{"formula": "PbSnI4", "sg": "R-3m", "xc": "HSE", "calculated bandgap [eV]": 2.58}
{"formula": "MoAs2", "sg": "I4/mmm", "xc": "r2SCAN+rVV10", "calculated bandgap [eV]": 0.00, "experiment": "MoAs2 (C2/m): band gap 0 eV (a metal, no gap)"}
{"formula": "ZnS", "sg": "P63/mmc", "xc": "PBE0", "calculated bandgap [eV]": 2.12, "experiment": "ZnS (phase not stated): band gap 3.7 eV (bulk)"}
{"formula": "cubic CO2", "sg": "Fd-3m, cubic", "xc": "TPSS", "calculated bandgap [eV]": 3.96}
{"formula": "elpasolite AlNaRb2F6", "sg": "Fm-3m, cubic", "xc": "GGA-PBEsol", "calculated bandgap [eV]": 7.08}
{"formula": "tetragonal TiZrSn2O6", "sg": "P4/mmm, tetragonal", "xc": "LDA+U", "calculated bandgap [eV]": 1.54}
{"formula": "monoclinic PdP2", "sg": "C2/c, monoclinic", "xc": "DFT-LDA", "calculated bandgap [eV]": 0.28, "experiment": "band gap 0.65 eV"}
{"formula": "Ag4GeCS6", "sg": "Cm", "xc": "GGA-PBE", "calculated bandgap [eV]": 0.63}
{"formula": "tetragonal MgSr4Li", "sg": "I422, tetragonal", "case": "-1.5% biaxial strain in the (100) plane", "xc": "optB88-vdW", "calculated bandgap [eV]": 0.00}
{"formula": "rhombohedral MoNaSO", "sg": "R3m, rhombohedral", "case": "-1% biaxial strain in the (0001) plane", "xc": "PW91", "calculated bandgap [eV]": 0.00}
{"formula": "NiSnI6", "sg": "R3", "xc": "LDA (VWN)", "calculated bandgap [eV]": 0.26}
{"formula": "tetragonal Zn4RbAs3", "sg": "P4/mmm, tetragonal", "case": "+0.8% uniaxial strain along [110]", "xc": "DFT-LDA", "calculated bandgap [eV]": 0.00, "experiment": "unstrained Zn4RbAs3 (P4/mmm): band gap 0.58 eV (polycrystal, Arrhenius fit of intrinsic resistivity above 595 K)"}
{"formula": "rhombohedral NbTaLi2O6", "sg": "R-3, rhombohedral", "xc": "PBE0", "calculated bandgap [eV]": 5.08}
{"formula": "monoclinic SnBaAg2S4", "sg": "C2/m, monoclinic", "case": "on the lattice of Ag2PbSnS4", "xc": "GGA-PBEsol", "calculated bandgap [eV]": 0.00, "experiment": "unstrained SnBaAg2S4 (orthorhombic, I222): band gap 1.77 eV (single crystal)"}
{"formula": "rutile MgF2", "sg": "P42/mnm", "case": "-2.4% biaxial strain in the (001) plane", "xc": "HSE", "calculated bandgap [eV]": 9.51, "experiment": "unstrained MgF2 (P42/mnm): optical gap 11.8 eV (single crystal, approximate one-photon absorption edge)"}
{"formula": "InGa3S4", "sg": "P3m1", "xc": "HSE", "calculated bandgap [eV]": 1.99}
{"formula": "tetragonal Bi2O2Se", "sg": "I4/mmm, tetragonal", "case": "+3% uniaxial strain along [001]", "xc": "GW (G0W0@PBE)", "calculated bandgap [eV]": 1.18}
{"formula": "orthorhombic TiPbO3", "sg": "Amm2, orthorhombic", "case": "-1% biaxial strain in the (001) plane", "xc": "GW (G0W0@PBE)", "calculated bandgap [eV]": 3.96}
{"formula": "rhombohedral BiTlSe2", "sg": "R-3m, rhombohedral", "case": "at 1.5 GPa", "xc": "HSE", "calculated bandgap [eV]": 0.46}
{"formula": "SnGeO2", "sg": "P4mm", "xc": "PBE0@PBE", "calculated bandgap [eV]": 1.96}
{"formula": "orthorhombic PdZnO2", "sg": "Pmna, orthorhombic", "xc": "HSE06@PBE", "calculated bandgap [eV]": 2.68}
{"formula": "ScInN2", "sg": "P4/mmm", "xc": "PBE0", "calculated bandgap [eV]": 2.09}
{"formula": "Ti2HfSe6", "case": "two-dimensional crystal, -1.2% uniaxial strain in its plane, at right angles to a shortest lattice vector", "xc": "HSEsol", "calculated bandgap [eV]": 0.00}
{"formula": "rhombohedral InSe", "sg": "R3m, rhombohedral", "xc": "B3LYP", "calculated bandgap [eV]": 1.26, "experiment": "band gap 1.35 eV (at an unstated temperature, from exciton peaks in transmission)"}